According to PBE+D3(BJ), a Sb-on-S substitution (Sb$_{S}$) (next to 3 Ta) in WTaS$_{2}$Se$_{2}$ (#156) (site fraction 1/8) (remark: doubtful: the average over energy may be far from the value at the Fermi level itself, and can even change the other way) has a density of electronic states g(E) within roughly 0.4 eV on either side of the Fermi level of 0.357 states/eV per atom.
According to PBEsol, a (110)-oriented β-SrSi$_{2}$ surface (7.8-Å-thick slab) has a surface energy σ of 0.82 J/m².
According to LDA, a (100)-oriented Ga$_{2}$Zr$_{3}$ surface (#127) (3.6-Å-thick slab) (remark: doubtful: it includes the strain energy of another functional's geometry) has a surface energy σ of 2.32 J/m².
According to MACE-MPA-0 (machine-learned potential), NbTi$_{2}$N$_{3}$ (#71) has a modulus of rigidity (Hill average) of 128.7 GPa and an E$_{Hill}$ of 332.9 GPa.
At the revPBE+D3(BJ) level, a (11$\bar{2}$0)-oriented CuLiS surface (#194) (3.9-Å-thick slab) (remark: doubtful: it includes the strain energy of another functional's geometry) shows a surface energy σ of 1.04 J/m².
At the PBEsol level, a (100) film of HfTiSi2 (about 7 Å thick (on the ordered crystal's own axes)) shows a density of electronic states g(E) within roughly 0.2 eV on either side of the Fermi level of 0.598 states/eV per atom.
According to PBE+D3(BJ), As substituting for Te (site 1 of 4) in InGa3Te4 (P3m1) (25% As) has a lattice parameter a of 4.096 Å, a unit-cell edge length c of 15.84 Å, an average bond length at the dopant site (3 nearest neighbors) of 2.471 Å and a relative change in volume per atom of -7.588 %.
According to optB86b-vdW, a (10$\bar{1}$1)-oriented rhombohedral Bi surface (7.5-Å-thick slab) (remark: doubtful) has a WF of 4.50 eV. Measurements on Bi (R-3m) find a work function of 4.22 eV (relatively uncertain value, photoemission).
At the RPBE level, a neutral Ni-on-Co antisite in Co3NiFe8 (Pm-3m) (24-atom cell, from the pure elements) (remark: doubtful: it includes the strain energy of another functional's geometry) shows a formation energy E$_{f}$ of 0.03 eV.
At the PBE level, a (10$\bar{1}$0)-oriented Pb$_{3}$S$_{2}$Se surface (#164) (14.6-Å-thick slab) shows a theoretical E$_{g}$^dir of 0.767 eV.
At the HSE06 level, tetragonal ZrO$_{2}$ shows a theoretical bandgap of 5.72 eV. Experiment gives it a band gap of 5.8 eV (tetragonal).
According to r2SCAN+rVV10, W$_{2}$VTaO$_{11}$ (#160) (remark: doubtful: it includes the strain energy of another functional's geometry) has a ΔH$_{f}$ of -2.42 eV atom⁻¹.
At the PW91 level, Ga3P2As (I-4m2) (remark: doubtful: it includes the strain energy of another functional's geometry) shows a ΔH$_{f}$ of -0.36 eV atom⁻¹.
At the PBEsol level, Fe$_{3}$Mo$_{3}$Ge$_{2}$ (#47) shows a net magnetization of 0.74 Bohr magnetons per atom.
According to PBE, Al$_{5}$Ni$_{2}$ (#166) has a density of electronic states g(E) within roughly 0.2 eV on either side of the Fermi level of 0.426 states/eV per atom.
At the PBEsol level, a (10$\bar{1}$0)-oriented wurtzite SiGe surface (H-terminated 13.5 Å slab) shows an ionisation energy of 4.31 eV.
According to PBE, the (001) surface of α-cristobalite SiO2 (P43212) (5.3 Å film) has an E$_{vac}$ − E$_{CBM}$ of 4.16 eV. Experiment gives SiO2 (amorphous) an electron affinity of 0.9 eV (300 K, approximate).
At the PBE level, a (111)-oriented bcc Fe surface (4.9-Å-thick slab) shows a WF of 3.93 eV. Experiment gives it a work function of 4.81 eV ((111) face).
According to PBE, Zr$_{4}$Hf$_{3}$C$_{2}$N$_{5}$ (#107) has a density of electronic states g(E) within roughly 0.4 eV on either side of the Fermi level of 0.260 states/eV per atom.
According to PBE, ZnCdMg$_{2}$O$_{4}$ (#156) (remark: doubtful) has a mean electronic dielectric constant ε$_{∞}$ of 4.129 and a direction-averaged n(0) of 2.032.
At the r2SCAN level, the (100) surface of Ti2GeSi3 (C2) (6.3 Å film) shows a density of electronic states g(E) within roughly 0.2 eV on either side of the Fermi level of 0.581 states/eV per atom.
At the PBEsol level, AgIn$_{2}$Sr (#123) shows a density of electronic states g(E) within roughly 0.4 eV on either side of the Fermi level of 0.380 states/eV per atom.
According to PBE, a Si-on-Bi substitution (Si$_{Bi}$) in rhombohedral double perovskite TaBiBa$_{2}$O$_{6}$ (site fraction 1/4) has a lattice parameter a of 6.119 Å, a unit-cell edge length c of 15.02 Å, an average bond length at the dopant site (6 nearest neighbors) of 2.355 Å and a relative change in volume per atom of -0.081 %.
According to PW91, the (110) surface of YScN2 (P4/mmm) (11.7 Å film) has an ionisation energy of 3.21 eV.